{"formula": "IrRh", "sg": "#123", "xc": "DFT-r2SCAN", "E_f [eV atom⁻¹]": -0.01}
{"formula": "AsTeCl", "sg": "C2/m", "xc": "rev-vdW-DF2", "E_f [eV atom⁻¹]": -0.36}
{"formula": "AlNaSeS", "sg": "#33", "xc": "DFT-r2SCAN", "E_f [eV atom⁻¹]": -1.31}
{"formula": "ferroelectric LiTaO3", "sg": "R3c", "xc": "r²SCAN+rVV10", "E_f [eV atom⁻¹]": -2.98, "observed": "formation enthalpy -1416 kJ/mol (rhombohedral, powder, 298 K, oxide melt solution calorimetry with thermochemical cycle)"}
{"formula": "VSb", "sg": "Cmcm", "xc": "DFT-r2SCAN", "E_f [eV atom⁻¹]": -0.28}
{"formula": "NbAu2RbS4", "sg": "#23", "xc": "r²SCAN+rVV10", "E_f [eV atom⁻¹]": -0.78}
{"formula": "D019 lanthanum trialuminide", "xc": "DFT-r2SCAN", "E_f [eV atom⁻¹]": -0.48, "observed": "formation enthalpy -176 kJ/mol (powder, direct calorimetry)"}
{"formula": "ZrBaCl6", "sg": "#148", "xc": "r²SCAN+rVV10", "E_f [eV atom⁻¹]": -2.46}
{"formula": "PdPrSb", "sg": "#186", "xc": "DFT-r2SCAN", "E_f [eV atom⁻¹]": -1.20}
{"formula": "PdNiMg2", "sg": "#225", "xc": "DFT-PBEsol", "E_f [eV atom⁻¹]": -0.38}
{"formula": "BaNa6Cl8", "sg": "#225", "xc": "r²SCAN+rVV10", "E_f [eV atom⁻¹]": -2.23}
{"formula": "HfGeTe4", "sg": "#31", "xc": "r²SCAN+rVV10", "E_f [eV atom⁻¹]": -0.51}
{"formula": "GeSe2", "sg": "Pna21", "xc": "r²SCAN+D4", "E_f [eV atom⁻¹]": -0.28, "observed": "GeSe2 (phase not stated): formation enthalpy -90 kJ/mol (298 K)"}
{"formula": "K2Ga2Al3F13", "sg": "C2/m", "xc": "r²SCAN+rVV10", "E_f [eV atom⁻¹]": -3.29}
{"formula": "PbCl2-type strontium fluoride", "xc": "DFT-HSE06", "E_f [eV atom⁻¹]": -4.03, "observed": "SrF2 (CaF2 type, Fm-3m): formation enthalpy -290.9 kcal/mol (298 K)"}
{"formula": "strontium diazenide", "sg": "#139", "xc": "DFT-r2SCAN", "E_f [eV atom⁻¹]": -0.65}
{"formula": "In2TeSe2", "sg": "#109", "xc": "r²SCAN+rVV10", "E_f [eV atom⁻¹]": -0.58}
{"formula": "BaAu2S4O16", "sg": "#97", "xc": "r²SCAN+rVV10", "E_f [eV atom⁻¹]": -1.38}
{"formula": "BeCu2SiS4", "sg": "#121", "xc": "DFT-r2SCAN", "E_f [eV atom⁻¹]": -0.70}
{"formula": "Zn3ScP3", "sg": "#160", "xc": "DFT-r2SCAN", "E_f [eV atom⁻¹]": -0.67}
{"formula": "huntite-type yttrium aluminum borate", "xc": "DFT-r2SCAN", "E_f [eV atom⁻¹]": -3.09}
{"formula": "VKBr6", "sg": "#148", "xc": "r²SCAN+rVV10", "E_f [eV atom⁻¹]": -1.04}
{"formula": "BiLaI2F", "sg": "#164", "xc": "DFT-r2SCAN", "E_f [eV atom⁻¹]": -2.17}
{"formula": "strontium pyroborate", "sg": "#15", "xc": "DFT-r2SCAN", "E_f [eV atom⁻¹]": -2.82}
{"formula": "AcMg2", "sg": "P63/mmc", "xc": "DFT-r2SCAN", "E_f [eV atom⁻¹]": -0.13}
{"formula": "CsCoTiO4", "sg": "P21/m", "xc": "r²SCAN+rVV10", "E_f [eV atom⁻¹]": -2.35}
{"formula": "K3Ag3Sb2", "sg": "R-3m", "xc": "r²SCAN+rVV10", "E_f [eV atom⁻¹]": -0.40}
{"formula": "WPtO4", "sg": "#35", "xc": "r²SCAN+rVV10", "E_f [eV atom⁻¹]": -1.48}
{"formula": "KAuF4", "sg": "I4/mcm", "xc": "r²SCAN+rVV10", "E_f [eV atom⁻¹]": -1.97}
{"formula": "InSc2Li", "sg": "#225", "xc": "DFT-r2SCAN", "E_f [eV atom⁻¹]": -0.31}
{"formula": "NiSi2P3", "sg": "#8", "case": "no spin", "xc": "DFT-r2SCAN", "E_f [eV atom⁻¹]": -0.28}
{"formula": "GaLi6As3", "sg": "#167", "xc": "r²SCAN+D4", "E_f [eV atom⁻¹]": -0.66}